{"formula": "Sc₈ZrN₆", "sg": "R3̄", "case": "under 3 GPa pressure", "xc": "HSE12s", "volume per atom [Å³/atom]": 13.8}
{"formula": "WNi₄Ag₃", "sg": "I4/mmm", "xc": "PET-OMat-S (machine-learned potential)", "lowest zone-center optical phonon frequency (negative if imaginary) [1/cm]": 92.43}
{"formula": "TaCo₂B", "sg": "P2₁/c", "xc": "PBEsol", "volume per atom [Å³/atom]": 10.4}
{"formula": "epsilon-Ti2N", "sg": "P42/mnm", "case": "+4.5% shear strain between [110] and [001]", "xc": "HSE06", "calculated Eg [eV]": 0.00}
{"formula": "VCrMnGe", "sg": "F4̄3m", "case": "ε_[110] = -2.4%, uniaxial", "xc": "PBEsol", "remark": "doubtful", "calculated Eg [eV]": 0.00}
{"formula": "Ba₂ScAgO₄", "sg": "P4/mmm", "xc": "r²SCAN", "hole conductivity effective mass (directional harmonic mean) [mₑ]": 0.915, "isotropic shear modulus μ (Hill approximation) [GPa]": 35.97, "VRH-averaged elastic modulus E [GPa]": 95.38, "stiffness matrix element C11 [GPa]": 172.0, "stiffness matrix element C12 [GPa]": 51.43}
{"formula": "stannite Cu2ZnGeSe4", "sg": "I-42m", "case": "+3% uniaxial strain along [110], other dimensions held", "xc": "HISS+SOC", "calculated Eg [eV]": 1.18, "measured": "unstrained Cu2ZnGeSe4 (I-4): band gap = 1.38 eV (powder, diffuse reflectance)"}
{"formula": "BaTi₂InO₆", "sg": "Cm", "case": "cell parameters taken from BaTi₂AlO₆", "xc": "PBEsol", "calculated Eg [eV]": 0.00}